Task: estimate the BLYP result for TiTaCo5Pt in Pmm2, orthorhombic.
Answer: volume per atom 12.9 A^3/atom

Q: What does DFT (PBEsol) give for Al2AsSb in R3m?
A: The hole conductivity effective mass (directional harmonic mean) is 0.217 m_e, the VRH shear modulus G is 32.68 GPa, the Young's modulus (Voigt–Reuss–Hill average) is 83.17 GPa, the elastic stiffness c11 is 109.3 GPa and the elastic stiffness c12 is 37.98 GPa.

Q: What does DFT (PBEsol) give for LaZr2Al in Cmcm?
A: The mean density of states in a window of roughly ±0.2 eV centred on E_F is 1.231 states/eV per atom.

Task: estimate the DFT (PBEsol) result for Zn2HgS2Te in I-4m2, tetragonal (at 6 gigapascals).
Answer: hole conductivity effective mass (directional harmonic mean) 0.172 m_e

Q: What does rev-vdW-DF2 give for Ga7AlTeSe7 in P3m1, trigonal (at 2 gigapascals)?
A: The computed electronic band gap is 0.54 eV.

Q: What does AM05 give for Y5CSe4 in I4/m, tetragonal?
A: The mean density of states in a window of roughly ±0.2 eV centred on E_F is 0.450 states/eV per atom.

Q: What does DFT (r2SCAN) give for MoP2 in Cmc21, orthorhombic?
A: The shear sound speed (polycrystalline) is 4.786 km/s and the Θ_D (elastic) is 641.4 K.

Q: What does r2SCAN+D3(BJ) give for C7H7NO3Se in P-1, triclinic (remark: doubtful)?
A: The hole conductivity effective mass (directional harmonic mean) is 3.612 m_e.

Q: What does DFT (LDA) give for MgSnSe2 in P-6m2, hexagonal?
A: The mean density of states in a window of roughly ±0.2 eV centred on E_F is 0.052 states/eV per atom.

Task: estimate the MACE-MPA-0 (machine-learned potential) result for GaAl4P4As in I-4, tetragonal (remark: without LO-TO splitting).
Answer: highest phonon wavenumber at q = 0 (without LO–TO splitting) 414 cm-1

Task: estimate the DFT (PBEsol) result for Mn2C in Pnnm (spins parallel).
Answer: volume per atom 9.3 A^3/atom

Q: What does r2SCAN+rVV10 give for GePtS2Te2 in P-3m1 (on the lattice of GeSnS2Te2)?
A: The mean density of states in a window of roughly ±0.2 eV centred on E_F is 0.298 states/eV per atom.

Q: What does r2SCAN+rVV10 give for C12H11Cl3CoN6 in P-1?
A: The maximum local spin moment is 2.469 Bohr magnetons.

Q: What does hybrid DFT (HSE06) give for ordered In0.5Al0.5Se in I-42d, tetragonal (at 2 gigapascals)?
A: The computed minimum direct band gap is 2.122 eV and the hole conductivity effective mass (directional harmonic mean) is 0.403 m_e.

Q: What does DFT (LDA) give for ZnAl2SiN4 in I-42m?
A: The computed electronic band gap is 3.29 eV.

In experiments on unstrained Bi2Se2Te (alloy, R-3m), the band gap is 0.25 eV (ARPES at 10-80 K).
Task: estimate the DFT (r2SCAN) result for tetradymite-type Bi2Se2Te (+1.5% isotropic strain within the (11-20) plane).
Answer: computed minimum direct band gap 1.162 eV

Task: estimate the DFT (LDA) result for NbRe2Se2Te4 in P3m1, trigonal.
Answer: mean density of states in a window of roughly ±0.2 eV centred on E_F 0.977 states/eV per atom and maximum local spin moment 0.000 Bohr magnetons

Experiment gives unstrained BaTiO3 (Pm-3m) a band gap of 3.41 eV (thermal gap from high-temperature equilibrium conductivity (above 600 C), conductivity minimum vs PO2).
Q: What does DFT (PBEsol) give for cubic BaTiO3 in Pm-3m, cubic (+3% shear, axes [001] and [110])?
A: The computed electronic band gap is 1.70 eV.

Task: estimate the MACE-MPA-0 (machine-learned potential) result for TlAgMnSnCl6 in R3.
Answer: lowest optical phonon frequency at Γ (imaginary shown as negative) 29.71 cm-1

Task: estimate the hybrid DFT (HSE06) result for Ti2AlRuN4 in P-6m2, hexagonal (remark: without LO-TO splitting).
Answer: highest phonon wavenumber at q = 0 (without LO–TO splitting) 765 cm-1

Task: estimate the r2SCAN+D3(BJ) result for C2HCl5 in Pnma (+2.4% uniaxial strain along [001]).
Answer: hole conductivity effective mass (directional harmonic mean) 3.936 m_e

Task: estimate the OFR2 result for Mo2Ag3Co3 in Amm2 (remark: doubtful).
Answer: computed electronic band gap 0.00 eV

Task: estimate the DFT (PBEsol) result for Ca5CrNi2O8 in P4/mmm, tetragonal (remark: without LO-TO splitting).
Answer: highest phonon wavenumber at q = 0 (without LO–TO splitting) 533 cm-1

Q: What does CHGNet 0.3.0 (machine-learned potential) give for Cu2HgGeSeTe3 in Cm, monoclinic?
A: The volume per atom is 28.0 A^3/atom.